DFT results

Gd2RuPd (#123) by r2SCAN meta-GGA -> total magnetic moment per atom 3.52 μB per atom
SnWO4 (#198) by PBE0 -> computed minimum direct band gap 5.70 eV, crystallographic density D_x 5.63 g/cm3; vs observed: optical gap = 2.91 eV (β, powder, microcubes)
(100) AcRhSi surface (#198) by r2SCAN meta-GGA -> workfunction 3.18 eV
rutile-type FeF2 by r2SCAN meta-GGA -> Wulff-averaged surface energy 0.64 J/m², area fraction of the dominant facet family in the Wulff shape 52 %, flatness of the Wulff polyhedron 1.32, equilibrium crystal shape (ECS) elongation 1, sphericity (Wulff construction) 0.94, nanoparticle formation energy (size 5 nm) -2.308 eV per atom
800 °C-grown ZnSe + 33% ZnTe alloy (anion share 0.5, As dopant at 10^17 atoms/cm³) by HSE (33% exact exchange) defect energies in mass action (remark: in holes, at the solubility limit) -> common logarithm of the doping limit per cubic centimetre 14.50
NV⁻ in diamond at (+2, +2, −2)% strain by PBE spin-spin tensor -> zero-field splitting D 2601 MHz, rhombic zero-field splitting parameter E 0.460 MHz
AcPt3Zn2 (#191) by DFT (PBE) -> crystallographic density D_x 13.81 g/cm3, signed distance to the hull of all other phases (positive above) -88 meV atom⁻¹, crystal binding energy relative to isolated atoms 4.60 eV per atom, electronic DOS g(E_F) 0.34 per eV per atom
AsH3/Si(100) (Si–Ge dimer site, strain ε = +2%) by CCSD(T) embedded in MP2 -> E_b (intact molecule) 0.692 eV, activation energy for hydrogen transfer 0.507 eV, binding energy for dissociative adsorption 2.46 eV, energy of the intact adsorbate relative to the dissociated state 1.76 eV
CuGaS2–40% CuAlS2 solid solution with 10^15 cm⁻³ Zn doping, grown at 740 °C (Cu share 1, anion share 1) by r2SCAN -> supersaturation Δμ -1.25 eV
LuYTe3 (#148) by r2SCAN+rVV10 -> total magnetic moment per atom 0.00 μB per atom
PbTi2SnO6 (#148) by HSE06 hybrid DFT -> computed minimum direct band gap 2.49 eV
ThIrSn3 (I4mm), (110) surface by r2SCAN+rVV10 -> workfunction 4.48 eV
CaAuBi (F-43m), (100) surface by DFT (PBE) -> workfunction 3.71 eV
(110) B20 RuGe surface (#198) by learned potential, on a structure that it relaxed and DFT didn't -> MLIP adsorption energy E_ads of H at the MLIP-relaxed geometry -0.55 eV, CH3 adsorption energy from relaxation with a machine-learned potential 0.13 eV, adsorption energy difference E_ads(H) − E_ads(CH3) from MLIP relaxations -0.68 eV
AlSb with 50% GaSb, doped with 10^17.6 cm⁻³ Zn, grown at 500 °C with anion share 0.27 by r2SCAN (remark: an upper limit) -> log10(compensating charge concentration [cm^-3]) 12
CsRh2Pb6 (#127) by DFT (PBE) -> total magnetic moment per atom 0.00 μB per atom
NaLiScO2F (#156) by r2SCAN meta-GGA -> total magnetic moment per atom 0.00 μB per atom
Nd3Cu4Ge4 (Immm) by r2SCAN meta-GGA (remark: 4f moments left out) -> total magnetic moment per atom 0.00 μB per atom
CsYZn2Se4 (P-3m1), no spin by r2SCAN+rVV10 -> average volume per atom 27.1 Å³/atom
(0001) SrCu surface (#194) by RPBE -> dissociative adsorption barrier of gas-phase NH3 (RPBE) 0.83 eV, RPBE energy barrier for NH3 dissociation from the molecularly adsorbed state 1.29 eV, NH3 dissociation TS energy (RPBE) 0.83 eV, non-dissociative NH3 adsorption energy with the RPBE functional -0.45 eV, DFT-RPBE energy of side-by-side NH3 dissociation products -1.06 eV
Cu Σ5(310) with Ca by DFT (PBE) -> separation work 2.17 J/m², solute segregation energy -1.95 eV per solute, segregation energy for the most loosely bound solute -1.95 eV, excess free volume per unit boundary area 1.39 Å
GaInP2 on GaAs at +0% strain, cation first by r2SCAN (remark: positive if it keeps its carrier in the second material) -> valence-band discontinuity ΔE_V 0.257 eV, conduction-band discontinuity ΔE_C 0.263 eV
PdP2H2 (#14), point defect H_{i} by r2SCAN+rVV10, against HSE06's band edges -> defect donor level below the conduction band edge 0.87 eV, H_i acceptor level above the VBM 1.32 eV, deepest defect level measured from the nearest band edge 0.87 eV
TiSnO3 (I4/m) by r2SCAN meta-GGA -> crystallographic density D_x 4.95 g/cm3, signed distance to the hull of all other phases (positive above) 51 meV atom⁻¹, crystal binding energy relative to isolated atoms 5.80 eV per atom
ZrSn2O6 (Pbcn) by r2SCAN meta-GGA -> E_form -2.46 eV per atom
(21-1) Pd2CuAg7 surface (#6) by r2SCAN meta-GGA -> adsorption energy of intact H2 (r²SCAN) -0.22 eV
Ca3Zr2Nb2N8 (#5) by DFT-LDA -> E_form -1.62 eV per atom
InSe: monolayer InSe with 3 S added and 1 Se removed, structure 3219b1 by r2SCAN meta-GGA -> relative energy (starting structure = 0) 0.04 eV
KTeF5 (#62) by r2SCAN meta-GGA -> crystallographic density D_x 3.70 g/cm3, crystal binding energy relative to isolated atoms 3.65 eV per atom; vs observed: KTeF5 (Pbcm): density = 3.547 g/cm³ (single crystal, 298 K, X-ray density)
Y3Ni8 (#115) by r2SCAN meta-GGA (remark: the magnetic order is undecided) -> total magnetic moment per atom 0.11 μB per atom
Pd2B (#58) by r2SCAN meta-GGA -> total magnetic moment per atom 0.00 μB per atom
CaTe3O8 (C2/c) by r2SCAN meta-GGA -> average volume per atom 13.5 Å³/atom; vs observed: volume = 13.37 Å³/atom (diffraction)